DFT results

With PBEsol, we obtain for La₂TiZnTa₂O₂ (P4̄m2, No. 115) a formation enthalpy of -0.66 eV atom⁻¹. As measured, unstrained C2Cl2FNS (P212121) has a volume of 20.56 Å³/atom (193 K, diffraction). With r2SCAN+rVV10, we obtain for C₂Cl₂FNS (P2₁2₁2₁, No. 19) (biaxially strained by +3.6% in the (001) plane) an average volume per atom of 20.0 Å3/atom. With PBEsol, we obtain for ordered Hg₀.₇₅Zn₀.₂₅S₀.₅Te₀.₅ (P3m1, No. 156) (remark: without LO-TO splitting) a maximum zone-center phonon frequency (no LO-TO splitting) of 299 cm-1. With HSE06, we obtain for Fe₂PtNiN (P4/mmm, No. 123) (remark: doubtful: it includes the strain energy of another functional's geometry) a formation enthalpy of -0.26 eV atom⁻¹. Calculations on PdTe2 (P-3m1) (+3% biaxial strain in the (10-10) plane) with PBEsol yield a near-Fermi-level density of states (DOS, window half-width ≈ 0.2 eV) of 0.513 states/eV per atom, an average electron speed at the Fermi level of 6.250 10⁵ m/s, a strain energy E_s of 12.03 meV per atom and an average in-plane normal stress (+ tensile, − compressive) of 2.728 GPa. With MACE-MPA-0 (machine-learned potential), we obtain for Sc4Pd4SnPb (P4/mnc) a transverse sound velocity v_t of the polycrystalline aggregate of 2.105 km/s and a Debye temperature from elastic constants of 260.0 K. With AM05, we obtain for V11Mn (Immm) a near-Fermi-level density of states (DOS, window half-width ≈ 0.4 eV) of 1.447 states/eV per atom. In experiments on unstrained Se (hexagonal, P3121), the band gap is 1.74 eV (300 K, direct). With CAM-B3LYP, we obtain for Se (C222₁, No. 20) (uniaxially strained by -0.5% along [100]) a calculated band gap E_g of 4.33 eV. With PET-OMAD-S (machine-learned potential), we obtain for Nb6V (R-3) a lowest optical-branch frequency at the BZ center (negative for an imaginary mode) of 97.21 cm-1. Calculations on Fe2P-type Pd₂Si with LDA yield a near-Fermi-level density of states (DOS, window half-width ≈ 0.2 eV) of 0.210 states/eV per atom. With PET-OMat-S+D3(BJ) (machine-learned potential), we obtain for CS₁₄ (R3̄m, No. 166) (external pressure of 1.5 GPa) (remark: without LO-TO splitting) a maximum zone-center phonon frequency (no LO-TO splitting) of 1517 cm-1. Experimentally, AgGaO2 (Pna21) has a volume of 13.59 Å³/atom (293 K, diffraction). With r2SCAN, we obtain for 2H-AgGaO₂ (P6₃/mmc, No. 194) an average volume per atom of 12.0 Å3/atom. Calculations on In₆N₃As₂Sb (Cm, No. 8) with PET-MAD-S 1.6 (machine-learned potential) yield an average volume per atom of 22.0 Å3/atom. Calculations on CsCuBr₂ (P4/nmm, No. 129) with PBEsol+D3(BJ) yield a formation enthalpy of -1.33 eV atom⁻¹. Calculations on ZrSnPt₂S₈ (C2/m, No. 12) with PET-OMat-S (machine-learned potential) yield a bulk elastic modulus of 39 GPa. With r2SCAN, we obtain for LaRh₂O₆ (P3̄1m, No. 162) a calculated band gap E_g of 0.00 eV.